Computed values

Within DFT-PBEsol, monoclinic CaK2Cl4 (C2/m) is found to have a lowest zone-center optical phonon frequency (negative if imaginary) of 69.89 cm⁻¹, an average high-frequency dielectric constant of 2.632 and a zero-frequency electronic refractive index (directional average) of 1.623.

Fe2Pd (Cmmm) was studied in PBEsol+SOC, where its electronic density of states near the Fermi level (within about 0.2 eV) equals 0.980 states/eV per atom, its maximum atom-resolved spin moment equals 2.747 Bohr magnetons and its maximum magnitude of the site-projected orbital moment equals 0.066 Bohr magnetons.

Within rigid-ion Morse (force field), rutile SnO2 (P42/mnm) (uniaxial strain ε = -4.5% along [110]) is found to have an E_strain of 32.77 meV per atom and a tension-positive uniaxial stress of -20.27 GPa.

Within DFT-PBEsol, hexagonal Zr3Al (P-6m2) is found to have a ΔEf of -0.10 eV per atom.

Within PBEsol+DMFT, orthorhombic Al4CdPdY2 (Amm2) is found to have a maximum long-time d-shell magnetic moment in the paramagnetic phase of 0.013 Bohr magnetons, a maximum short-time (τ = 0) d-shell moment of 0.749 Bohr magnetons and a quasiparticle mass enhancement factor m*/mb of 1.002.

Within vdW-DF3-opt1, trigonal Hg2Mg2Se3Te (P3m1) (+2% isotropic strain within the (0001) plane) is found to have an E_strain of 5.222 meV per atom and an average in-plane stress (tensile positive) of 1.422 GPa.

orthorhombic InSnAu4 (Cmmm) was studied in PET-OMat-S (machine-learned potential) (remark: without LO-TO splitting), where its highest Γ-point phonon frequency equals 135 cm⁻¹.

Within DFT-PBEsol, YSAt (P21/m) is found to have a hole eff. mass (directional harmonic avg.) of 0.585 m_e, a GH of 6.79 GPa, a modulus of elasticity (Hill average) of 17.22 GPa, a Poisson's ratio (Hill) of 0.268 and a longitudinal wave velocity of the polycrystalline aggregate of 2.032 km s⁻¹.

Ti2Rh2AsP (P-4m2) was studied in DFT-PBEsol (remark: without LO-TO splitting), where its highest Γ-point phonon frequency equals 327 cm⁻¹.

Within DFT-PBEsol, orthorhombic AlYO3 (Pmc21) is found to have a bulk modulus B0 of 139 GPa. Experiment gives AlYO3 (Pnma) a bulk modulus of 200.4 GPa.

Within DFT (LDA), hexagonal AuYP (P-6m2) is found to have a theoretical band-gap energy of 0.00 eV.

Within DFT-HSE06, tetragonal V2NbTa3C6 (P4mm) is found to have an electronic density of states near the Fermi level (within about 0.4 eV) of 0.329 states/eV per atom.

Within PBE0, tetragonal ordered K0.5Rb0.5Au (P4/mmm) is found to have a theoretical lowest direct bandgap of 2.488 eV.

Within DFT (LDA), tetragonal Li2MgSiSe4 (I-42m) (remark: doubtful: it includes the strain energy of another functional's geometry) is found to have a ΔEf of -0.96 eV per atom.

Within LDA+U, tetragonal Sn2PtSrSi (I4mm) is found to have a V/N of 22.5 Å^3/atom.

Within PET-OMAD-S (machine-learned potential), monoclinic BaSe3 (Pc) (remark: doubtful) is found to have a V/N of 30.0 Å^3/atom. Experimentally, BaSe3 (P-421m) has a volume of 28.15 Å³/atom (diffraction).

Within PET-MAD-S 1.6 (machine-learned potential), monoclinic Ga2Tl2S2TeSe (Pm) is found to have a lowest zone-center optical phonon frequency (negative if imaginary) of 34.42 cm⁻¹.

CuPF6 (Fm-3m) was studied in DFT-PBEsol (remark: doubtful), where its average high-frequency dielectric constant equals 2.400 and its zero-frequency electronic refractive index (directional average) equals 1.549.

full-Heusler AuBa2Sb was studied in DFT-r2SCAN, where its cell parameter a equals 8.265 Å, its ρ equals 6.980 g/cm³, its average nearest-neighbor distance ⟨dNN⟩ equals 3.579 Å and its minimum nearest-neighbour distance for Au equals 3.579 Å.

Ta2AgCu5 (P4/mmm) was studied in SevenNet-0 (machine-learned potential), where its GH equals 49.36 GPa, its modulus of elasticity (Hill average) equals 136.4 GPa, its second-order elastic constant C11 equals 268.7 GPa, its second-order elastic constant C12 equals 121.3 GPa, its second-order elastic constant C13 equals 179.2 GPa and its second-order elastic constant C33 equals 248.4 GPa.

α-Ti (P63/mmc) was studied in DFT-PBEsol (remark: doubtful), where its phonon resistivity ρph perpendicular to c at T = 300 K equals 54.37 μΩ cm, its ρc (phonon-limited, 300 K) equals 51.60 μΩ cm, its electron-phonon coupling constant λ equals 0.671 and its 300 K electron mean free path equals 2.465 nm. In experiments on Ti (P63/mmc), the resistivity is 45.35 μΩ cm (α, hexagonal close-packed, single crystal, in the basal plane, 298 K), the resistivity is 48 μΩ cm (single crystal, along c, 273 K) and the electron–phonon coupling constant is 0.38 (hcp).

Within DFT-HSE06, trigonal In2Pd4Mg3 (P-3m1) (cell parameters taken from Mg3Pd4Al2) is found to have a theoretical band-gap energy of 0.00 eV.

Within PET-OMAD-S (machine-learned potential), WSi (P4/nmm) (remark: without LO-TO splitting) is found to have a highest Γ-point phonon frequency of 374 cm⁻¹.

trigonal Al2Co7 (P-3m1) was studied in EAM (force field), where its GH equals 56.68 GPa, its modulus of elasticity (Hill average) equals 153.8 GPa, its second-order elastic constant C11 equals 295.5 GPa, its second-order elastic constant C12 equals 137.4 GPa, its second-order elastic constant C13 equals 108.3 GPa and its second-order elastic constant C33 equals 314.4 GPa.

trigonal Sn2S2SeTe (P3m1) was studied in DFT (LDA), where its electronic density of states near the Fermi level (within about 0.2 eV) equals 0.236 states/eV per atom.

Within DFT-r2SCAN, cubic InPdTiMg (F-43m) is found to have a V/N of 17.7 Å^3/atom.

orthorhombic Cu2LiCsBr4 (I222) (uniaxial strain ε = +1% along [100]) was studied in MACE-MPA-0+D3(BJ) (machine-learned potential), where its V/N equals 31.4 Å^3/atom.

Within rev-vdW-DF2, TaS2H (R3m) is found to have an average electron effective mass of 0.66 m_e.

Within DFT-PBEsol, tetragonal ScSi2NbO8 (I-4m2) is found to have a theoretical band-gap energy of 2.97 eV.

Within DFT-PBEsol, tetragonal Be2Li2PSb (P4mm) is found to have a V/N of 15.2 Å^3/atom.

cubic Ca3PBr3 (Pm-3m) was studied in DFT-HSE06, where its theoretical band-gap energy equals 2.57 eV.

LiNbO3-type TiZnO3 was studied in DFT-PBEsol, where its εs equals 37.3. When TiZnO3 (R-3) is measured, the static permittivity is 21 (ceramic, microwave frequency).